First-principles data

At the GGA-PBEsol level, a Sb-for-Hg substitution (Sb(Hg)) in wurtzite-stannite Cu2HgSiS4 (1 of 4 replaced) shows a total spin magnetic moment of the cell of 0.926 Bohr magnetons and a largest local spin magnetic moment μ_spin of 0.239 Bohr magnetons. At the HSE level, a neutral O monovacancy (V(O)) (1-fold site) in KFeMo2O8 (potassium iron molybdenum oxide) in P-3m1, #164 (36-atom host supercell, chemical potentials taken from the elemental phases) (remark: doubtful: it includes the strain energy of another functional's geometry) shows a formation energy E_f of 4.53 eV. According to HSE, the (001) surface of Nb2Sn in I4/mmm (4.5 Å film) has a computed band-gap energy of 0.00 eV. At the GGA-PBEsol level, a (0 0 1)-oriented surface of intermetallic Sn2HgBi2 in P-1, #2 (5.7 Å thin film) (remark: doubtful) shows an electronic density of states near the Fermi level (within about 0.2 eV) of 0.708 states/eV per atom. At the WC level, a Cu-for-In substitution (Cu(In)) in indium orthoniobate in P2/c, #13 (x_Cu = 25%) shows a total spin magnetic moment of the cell of 2 Bohr magnetons and a largest local spin magnetic moment μ_spin of 0.831 Bohr magnetons. At the GAM level, a neutral Ti vacancy (site 3 of 3) in Ti4VO8 in C2/m (26-atom cell) shows an electronic density of states near the Fermi level (within about 0.4 eV) of 0.352 states/eV per atom, a spin polarization around the Fermi energy of 14.27 %, a total spin magnetic moment of the cell of 1.973 Bohr magnetons and a largest local spin magnetic moment μ_spin of 1.551 Bohr magnetons. According to r²SCAN, Y3In3ZrTe8 (yttrium indium zirconium telluride) in R-3m, #166 has a ΔE_f of -1.14 eV/atom. According to HSE, Ti10PtSb5 (titanium platinum antimonide) in I422, #97 has an electronic density of states near the Fermi level (within about 0.4 eV) of 0.525 states/eV per atom. At the rVV10 level, a 2D sheet of Mg2Ga2S2Se3 in P-3m1, #164 (2-layer slab) shows a computed band-gap energy of 0.40 eV. At the HSE level, a (0 1 0)-oriented surface of GaAl4PAs4 in Cm, #8 (8.0 Å thin film) shows an average distance from each atom to its closest neighbor of 2.397 angstrom, a distance between the top and bottom atomic planes of the slab of 6.513 angstrom and a closest atom–atom distance of 2.324 angstrom. According to r²SCAN, HfGa2-type TiAl2 has an electronic density of states near the Fermi level (within about 0.4 eV) of 0.422 states/eV per atom. At the r²SCAN+D3(BJ)-ATM level, delafossite ScCuO2 in R-3m shows a cell volume per atom of 12.6 Å^3/atom. Experimentally, ScCuO2 (R-3m) has a volume of 12.75 Å³/atom (diffraction).